- galena (lead sulfide): RPBE bulk modulus 49 GPa [experiment: bulk modulus 58.6 GPa (295 K, Voigt-Reuss-Hill average of measured elastic constants)]
- SnGe [P63/mmc]: LAK (remark: doubtful) density of states within about 0.2 eV of the Fermi level 0.427 states/eV per atom
- SiGe [P3m1]: MACE-MPA-0 (machine-learned potential) bulk modulus 77 GPa
- WMoN₂ [P3̄m1]: DFT-PBEsol formation energy -0.5 eV/atom